r2SCANh run on Mg7CdZn16S24 [Pm] finished: computed E_g = 3.8 eV
r2SCAN meta-GGA run on ordered Sr0.25Ca0.75Ag [Pmm2] finished: computed E_g = 0.0 eV
HSE06 hybrid DFT run on BiS2 [C2/m] finished: computed E_g = 1.7 eV; vs measured: band gap = 1.1 eV (monoclinic high-pressure phase, powder, UV-Vis-NIR spectroscopy)
HSE06 hybrid DFT run on ordered In0.5Ga0.5N [I-42d] finished: computed E_g = 1.5 eV; vs measured: In0.5Ga0.5N (alloy, wurtzite, P63mc): band gap = 1.75 eV (film, 295 K, optical absorption)